Computed values

| compound | symmetry | system | method | remark | calculated band-gap energy [eV] | measured |
|---|---|---|---|---|---|---|
| W2SSe2Te | Cm | +1.2% shear strain between [001] and [010] | HSE06@PBE | - | 1.25 | - |
| MgCdHgSe3 | P3m1 | - | r²SCAN+SOC | - | 0.57 | - |
| Cd2HgS3 | Imm2 | - | B3PW91 | - | 1.58 | - |
| Ru2FePb | Fm-3m | - | AM05 | - | 0.00 | - |
| VSe2 | - | sheet, +0.5% uniaxial strain along a shortest lattice vector | GGA-PBE | not the ground state | 0.00 | - |
| CeTi | R-3m | on the lattice of CeHf | LDA | - | 0.00 | - |
| CdTe | P6_422 | - | GLLB-SC | - | 0.59 | CdTe (zinc blende, F-43m): band gap = 1.5 eV (300 K, photoreflectance) |
| HfTaNb2N4 | P4/mmm | - | WC | - | 0.00 | - |
| ordered Hf0.5Ti0.5O2 | C2/m | +3% biaxial strain in the (010) plane | HSE06 | - | 4.21 | Hf0.5Ti0.5O2 (orthorhombic, Pbcn): optical gap = 3.42 eV (film, annealed, indirect allowed transition, XPS Hf:Ti 0.38:0.62, optical absorption) |
| rutile SnO2 | P42/mnm | - | HSE06@PBE | - | 2.70 | band gap = 3.7 eV (rutile, 0 K) |
| SrHfO3 | Imma | -0.5% uniaxial strain along [100] | GGA-PBEsol | - | 3.98 | unstrained SrHfO3 (cubic perovskite, Pm-3m): band gap = 6.1 eV |
| half-Heusler ZrNiGe | F-43m | - | GGA-PBE | - | 0.73 | - |
| Sc3GaAl2N6 | Cm | +1.12% shear strain between [100] and [001] | GGA-PBEsol | - | 2.53 | - |
| WMoS3Te | P3m1 | +2.25% shear strain between [1-100] and [0001] | GW (G₀W₀@PBE) | - | 0.94 | - |
| YBi2O4Cl | P4/mmm | - | GW (G₀W₀@PBE) | - | 2.17 | optical gap = 2.5 eV (from a Tauc plot that assumes an indirect gap, at an unstated temperature, by diffuse reflectance, on a powder) |
| InGa2N3 | P3m1 | +2.25% shear strain between [11-20] and [0001] | HSE06@PBE | - | 1.35 | - |
| CdS | - | sheet | HSE06@PBE | - | 1.66 | - |
| γ-CuI | - | at 8 GPa | HSE06 | - | 3.02 | CuI (γ, zincblende, F-43m) at ambient pressure: band gap = 3.12 eV (0 K, direct) |
| TiTaWN3 | Pm | at 4.5 GPa | optB88-vdW | - | 0.00 | - |
| 2H-AlP | - | +2% biaxial strain in the (0001) plane, other dimensions held | GW (G₀W₀@PBE) | - | 2.68 | unstrained AlP (zincblende, F-43m): band gap = 2.42 eV (300 K, indirect) |
| Ba3SrO2Cl4 | Cm | - | GGA-PBE | - | 3.54 | - |
| Ge4SSeTe2 | Cm | - | r²SCANh | - | 0.96 | - |
| Ge5S2Se3 | C2/m | at 1.5 GPa | HSE06@PBE | doubtful: the step to a band edge, which was taken from another method's bands, may not hold here | 0.00 | - |
| Ga3V3N8 | P-6 | - | RPBE | doubtful: the gap is so narrow that the bands may be crossed or inverted | 0.06 | - |